Computed values

With DFT-PBEsol, we obtain for tetragonal Li3Cr2Zn3 (No. 99) a computed band gap of 0.00 eV.

With DFT-PBEsol, we obtain for cubic TiGe (No. 216) (under 4 GPa) (remark: doubtful: the gap is so narrow that the bands may be crossed or inverted) a computed smallest direct gap of 0.068 eV.

Calculations on hexagonal In2GaAlO6 (No. 187) (-1% isotropic strain within the (11-20) plane) with DFT-PBEsol yield a static permittivity of 11.2.

With MACE-MPA-0 (machine-learned potential), we obtain for B4 MgO (applied [11-20]–[1-100] shear of +4.5%) an energy relative to the unstrained cell of 3.904 meV/atom and a shear stress of 2.275 GPa.

Calculations on alpha-Hf with PET-OMAD-S (machine-learned potential) yield a volume of 21.7 Å³/atom. Measurements on it find a volume of 22.35 Å³/atom (diffraction).

With PET-OMat-S (machine-learned potential), we obtain for orthorhombic TaW4Mo3 (No. 65) an energy of formation of -0.04 eV/atom.

With HSEsol, we obtain for orthorhombic TiO2 (No. 29) (same cell size and shape as HfO2) a computed smallest direct gap of 3.584 eV. In experiments on unstrained TiO2 (anatase, I41/amd), the smallest direct gap is 3.5 eV.

With DFT-PBE, we obtain for trigonal Si2CGe (No. 156) (+2% isotropic strain within the (10-10) plane) a density of states within about 0.2 eV of the Fermi level of 0.239 states/eV per atom and a mean in-plane stress, positive in tension of 3.956 GPa.

Calculations on monoclinic GeSi5N8 (No. 6) (+1.5% isotropic strain within the (001) plane) with DFT-PBEsol yield a longest distance from N to its first shell of neighbours of 1.844 Å and a strain normal to the (001) plane of -1.129 %.

Calculations on orthorhombic FePdNi (No. 44) (under uniaxial strain of -3% in the [010] direction) with EAM (force field) yield a volume of 12.6 Å³/atom.

With PET-OMat-S (machine-learned potential), we obtain for rhombohedral AgCo7O8 (No. 166) (remark: doubtful: it relaxed to a cell whose proportions differ from the given one's by over 8%) a lowest optical phonon at the zone centre (negative if imaginary) of 99.09 cm⁻¹.

Calculations on orthorhombic MnCoB2 (No. 31) (under uniaxial strain of -0.5% in the [100] direction) with DFT-PBEsol yield a longest distance from Co to its first shell of neighbours of 2.117 Å and a mean transverse strain of 0.170 %.

Calculations on orthorhombic SiO2 (No. 46) (+1.5% isotropic strain within the (001) plane) with PBE+D3 yield a mean electron mass of 0.60 m_e. In the lab, SiO2 (amorphous) shows an electron mass of 0.5 m_e (film, tunnelling effective mass, thermally grown thin oxide, Fowler-Nordheim tunnelling).

With RPBE, we obtain for cubic Na2S (biaxially strained by +1.6% in the (001) plane, cell otherwise fixed) a computed band gap of 2.39 eV.

Calculations on trigonal B3NP2 (No. 156) with GFN1-xTB (tight binding) yield a volume of 10.0 Å³/atom.

Calculations on cubic Ta3Ge (No. 221) with PET-OMat-S (machine-learned potential) yield a volume of 17.4 Å³/atom.

With DFT (LDA), we obtain for orthorhombic Cs2S3 (No. 36) (+2% isotropic strain within the (010) plane) a lowest optical phonon at the zone centre (negative if imaginary) of 33.95 cm⁻¹.

With DFT (LDA), we obtain for orthorhombic VTa3Si4 (No. 25) a volume of 14.7 Å³/atom.

Calculations on trigonal VMoN2 (No. 164) (-1.5% isotropic strain within the (0001) plane) with DFT-PBEsol yield a density of states within about 0.2 eV of the Fermi level of 0.447 states/eV per atom, a mean Fermi velocity of 5.237 10⁵ m/s, an energy relative to the unstrained cell of 9.728 meV/atom and a mean in-plane stress, positive in tension of -11.80 GPa.

With DFT-PBEsol, we obtain for epsilon-FeSi (No. 198) (under uniaxial strain of -3% in the [111] direction) a volume of 10.5 Å³/atom.

With DFT (LDA), we obtain for trigonal Cd3SSeTe (No. 156) (+1.5% isotropic strain within the (0001) plane) an energy relative to the unstrained cell of 3.426 meV/atom and a mean in-plane stress, positive in tension of 1.332 GPa.

With DFT-r2SCAN, we obtain for monoclinic HfV2TiSi8 (No. 8) a volume of 14.1 Å³/atom.

With DFT-r2SCAN, we obtain for trigonal GaInAsBi (No. 156) (+2% isotropic strain within the (11-20) plane) a computed band gap of 0.00 eV.

Calculations on monoclinic MnI2 (No. 12) (under uniaxial strain of +3.6% in the [010] direction) with DFT (LDA) yield a net moment of 0.00 μB/atom.